First-principles data

YLuTa2O8 (P2), -3% uniaxial strain along [100]
functional: GGA-PBE
energy relative to the unstrained cell: 4.197 meV/atom
uniaxial stress, positive in tension: -3.720 GPa

ordered Ge0.25Si0.75 (P3m1, #156), at 1 gigapascals
functional: revPBE
electron effective mass: 0.29 m_e

CdZn6O7 (Imm2), +2.4% biaxial strain in the (010) plane
functional: GGA-PBEsol
volume: 12.7 Å³/atom

AlBNAs (P-6m2, #187)
functional: PBE+D3
formation energy: -0.20 eV/atom

TaTiSi2 (Cmmm)
functional: GGA-PBEsol
lowest optical phonon at the zone centre (negative if imaginary): 33.84 cm⁻¹

tin cadmium oxide SnCdO2 (P4mm, #99), at 1.5 gigapascals
functional: GGA-PBE
hole mass (harmonic mean over directions): 0.702 m_e

strontium hafnium oxide SrHfO3 (P6_3/mmc, #194)
functional: GGA-PBEsol
density: 7.256 g/cm³
mean distance to the nearest neighbour: 2.161 Å
lattice constant a: 5.845 Å
lattice constant c: 14.58 Å
mean distance from the Hf site to its 6 nearest neighbours: 2.069 Å
measured: SrHfO3 (orthorhombic perovskite, Pnma): density = 7.6 g/cm³

lithium aluminum telluride LiAlTe2 (R-3m, #166)
functional: GGA-PBE
lattice constant a: 4.040 Å
lattice constant c: 20.97 Å
density: 4.859 g/cm³
mean distance to the nearest neighbour: 2.870 Å

orthorhombic SiSe2 (Ibam, #72), ε_biax = +0.75% in the (001) plane
functional: r2SCAN+D3(BJ)
longest distance from Si to its first shell of neighbours: 2.281 Å
strain normal to the (001) plane: -0.037 %

SnGeO4 (Cmmm), -1.2% uniaxial strain along [010]
functional: r²SCAN
volume: 10.6 Å³/atom

ordered In0.5Ga0.5N (R3m, #160)
functional: HSE
theoretical smallest direct gap: 1.247 eV
measured: In0.5Ga0.5N (alloy, wurtzite, P63mc): band gap = 1.75 eV (film, 295 K, optical absorption)

niobium tungsten oxide NbWO5 (Amm2, #38), ε_biax = +1.2% in the (001) plane
functional: GGA-PBE
density of states within about 0.2 eV of the Fermi level: 0.475 states/eV per atom
energy relative to the unstrained cell: 5.724 meV/atom
mean in-plane stress, positive in tension: 5.448 GPa